| formula | space group | case | theory | remark | result | observed |
|---|---|---|---|---|---|---|
| germanium diiodide (GeI$_{2}$) | R$\bar{3}$m | - | rVV10 | - | bulk modulus 19 GPa | - |
| Ti$_{3}$N$_{2}$ | R$\bar{3}$c | (0001) facet, 9.5 Å film | PET-OMat-S (machine-learned potential) | - | surface energy 2.6 J/m² | - |
| Al$_{2}$PAs | R3m | Al$_\text{i}^{0}$, 28-atom cell | PBE | - | largest shift of a host atom 0.212 Å | - |
| ScAg2 | I4/mmm | (001) surface, 4.5 Å film | PBEsol | - | density of states within about 0.2 eV of the Fermi level 0.820 states/eV per atom | - |
| GeSiO$_{4}$ | Cc | - | PBE | - | lattice constant a 11.63 Å; lattice constant b 8.488 Å; lattice constant c 5.148 Å; density 2.380 g/cm³; mean distance to the nearest neighbour 1.669 Å; β of the conventional cell 115.3 ° | - |
| Si2CGe | R3m | (11-20) surface, 5.1 Å film | PBE | - | surface energy 0.6 J/m² | - |
| ZnHgIn$_{4}$S$_{8}$ | F$\bar{4}$3m | - | PBE+D3(BJ) | - | hole mass (harmonic mean over directions) 0.942 m_e; shear modulus (Hill average) 18.68 GPa; Young's modulus (Hill average) 51.59 GPa; highest zone-centre vibration of the computed cell 375.1 cm⁻¹; energy of mixing from ZnIn2S4 and HgIn2S4 in the Fd-3m structure 7.492 meV/atom; Poisson's ratio (Hill average) 0.381 | - |
| CdZnO$_{2}$ | P3m1 | Ga$_\text{Zn}$, under -0.75% of biaxial strain in the (0001) plane (on the ordered crystal's own axes), 1 in 9 | PBEsol | - | substitution energy -1.2 eV | - |
| pentatantalum trisilicide (Ta$_{5}$Si$_{3}$) | Fmmm | - | PBEsol | - | density of states within about 0.4 eV of the Fermi level 0.346 states/eV per atom | - |
| SiGe | P3m1 | (11$\bar{2}$0) facet, 7.9 Å film, hydrogen-capped | LDA | - | electron affinity 3.6 eV | - |
| Cu3SbSe4 | I-42m | Cd substituting for Cu (site 1 of 2), 8.33% Cd | PBE | - | lattice constant a 5.782 Å; lattice constant c 11.52 Å; mean distance from the doped site to its 4 nearest neighbours 2.667 Å; change in volume per atom 2.652 % | - |
| MgAl$_{4}$ | P$\bar{1}$ | - | PBEsol | - | bulk modulus 70 GPa | - |
| scheelite-type lutetium orthovanadate | I4$_{1}$/a | - | r2SCAN | - | volume 11 Å³ per atom | LuVO4 (I41/amd): volume 12.80 Å³/atom (298 K, diffraction) |
| In2AlGaP2As2 | Fmm2 | - | PET-MAD-S 1.6+D3(BJ) (machine-learned potential) | - | shear modulus (Hill average) 35.23 GPa; Young's modulus (Hill average) 90.17 GPa; energy of mixing from InGaPAs and InAlPAs in the Pmm2 structure 0.525 meV/atom; Poisson's ratio (Hill average) 0.280; Vickers hardness (empirical estimate) 5.319 GPa; longitudinal speed of sound in a polycrystal 4.960 km/s | - |
| CrB-type scandium monosilicide | Cmcm | (001) facet, 7.3 Å film | PBE | - | density of states within about 0.2 eV of the Fermi level 0.653 states/eV per atom | - |
| In$_{6}$Al$_{5}$GaP$_{10}$As$_{2}$ | P1 | - | WC | - | hole mass (harmonic mean over directions) 0.202 m_e | - |
| roquesite (copper indium sulfide) | - | - | PBEsol | - | volume 21 Å³ per atom | volume 21.22 Å³/atom (diffraction) |
| pyrargyrite silver thioantimonite | - | - | PBE+D3 | - | calculated widest gap near the Fermi level 0.566 eV; calculated gap between filled and empty levels 0.566 eV | band gap 1.84 eV (pyrargyrite, powder, diffuse reflectance spectroscopy) |
| Pd6GeSi2 | P-62m | (10-10) surface, 11.3 Å film | r2SCAN | - | density of states within about 0.2 eV of the Fermi level 0.253 states/eV per atom | - |
| rhombohedral tungsten disulfide | - | 2D form, 2 layers | r2SCAN+D3(BJ)-ATM | - | calculated band gap 1.5 eV | WS2 (R3m): band gap 2.38 eV (nanostructure, 1 layer, 295 K, scanning tunnelling spectroscopy) |
| low cristobalite (silica) | - | (001) facet, 7.0 Å film | PBEsol | - | calculated band gap 3.5 eV | bulk SiO2 (P3121): band gap 8.6 eV (XPS valence edge plus core-level electron energy loss onset) |
| 2H-vanadium ditelluride | P6$_{3}$/mmc | - | rev-vdW-DF2 | - | net magnetic moment 0.3 μB per atom | - |
| Al$_{4}$As$_{3}$Sb | Pmm2 | - | LDA | doubtful: it includes the strain energy of another functional's geometry | formation energy -0.4 eV per atom | - |
| InAlGa2P4 | Cm | - | GFN1-xTB (tight binding) | - | energy of mixing from InGa3P4 and InAl3P4 in the Cm structure -31.72 meV/atom | - |
| iron monoantimonide (FeSb) | P6$_{3}$/mmc | (11$\bar{2}$0) facet, 6.0 Å film | PBE | - | mean distance to the nearest neighbour 2.569 Å; distance between the film's outermost nuclei 4.112 Å; shortest distance between two atoms 2.502 Å | - |
| HfGa2-type TiAl$_{2}$ | - | - | PET-MAD-S 1.6 (machine-learned potential) | - | formation energy -0.5 eV per atom | - |
| GeBiSbSe$_{4}$ | - | Se$_\text{Ge}^{0}$ in a sheet, 28-atom cell | rev-vdW-DF2 | - | calculated gap between filled and empty levels 0.093 eV | - |
| Mg$_{2}$GeSiN$_{4}$ | P2$_{1}$ | - | LDA | - | mean electron effective mass 0.32 electron masses | - |
| CsK$_{3}$Ta$_{2}$Cl$_{12}$ | P$\bar{4}$m2 | - | PET-OMat-S (machine-learned potential) | - | formation energy -1.8 eV per atom | - |
| zirconium germanate (ZrGeO$_{4}$) | F222 | - | PBEsol | - | mean electron effective mass 0.60 electron masses | - |
| Mg$_{2}$ZnO$_{3}$ | P2$_{1}$/m | Vac$_\text{O}^{0}$ (next to 5 Mg and 1 Zn), 24-atom cell | PBEsol | - | calculated widest gap near the Fermi level 1.954 eV; calculated gap between filled and empty levels 1.954 eV | - |
| HfSSe | P3m1 | 2D form, 3 layers | PBE | - | electron affinity 5.1 eV | - |